Q: What does HSE06 give for BF₇PbSn (#1)?
A: The calculated E_g (direct) is 5.65 eV.

Q: What does HSE06 give for TlInSeS (P63/mmc)?
A: The calculated E_g (direct) is 1.51 eV.

Q: What does HSE06 give for AsMgNa (#129)?
A: The calculated E_g (direct) is 1.78 eV.

Q: What does HSE06 give for Hg₂P₂Se₆ (#12)?
A: The calculated E_g (direct) is 1.32 eV.

Task: estimate the HSE06 result for K₂Te (dipotassium telluride) (#225).
Answer: calculated E_g (direct) 2.98 eV

Q: What does HSE06 give for B₂NbO₆Rb (#31)?
A: The calculated E_g (direct) is 5.09 eV.

Q: What does HSE06 give for Li4Ca3Si2N6 (C2/m)?
A: The calculated E_g (direct) is 3.60 eV.

Task: estimate the HSE06 result for KBr2Cl (Pnma).
Answer: calculated E_g (direct) 3.59 eV

Q: What does HSE06 give for H₃ILiN (#36)?
A: The calculated E_g (direct) is 5.20 eV.

Measurements on LaBi2O4Cl (P21/c) find a band gap of 2.79 eV (powder, optical absorption edge).
Task: estimate the HSE06 result for LaBi2O4Cl (P4/mmm).
Answer: calculated E_g (direct) 2.74 eV

Task: estimate the HSE06 result for RbBaLaTi3O9 (Cm).
Answer: calculated E_g (direct) 3.87 eV

Task: estimate the HSE06 result for BaH₂O₁₄P₄Si (#2).
Answer: calculated E_g (direct) 7.86 eV

Task: estimate the r2SCAN+rVV10 result for HgRb₂Sb₂Sr (#26).
Answer: calculated E_g (direct) 0.30 eV

Task: estimate the HSE06 result for AuSeTl (#63).
Answer: calculated E_g (direct) 1.08 eV, crystal density 8.66 g/cm^3 and energy relative to the most stable decomposition products 20 meV/atom

Q: What does vdW-DF-cx give for Cl₂NbS₂ (#12)?
A: The calculated E_g (direct) is 1.35 eV.

In experiments on Cs2AgInBr6 (Fm-3m), the optical gap is 2.36 eV (powder, diffuse reflectance).
Task: estimate the HSE06 result for double perovskite caesium silver indium bromide (#225).
Answer: calculated E_g (direct) 1.28 eV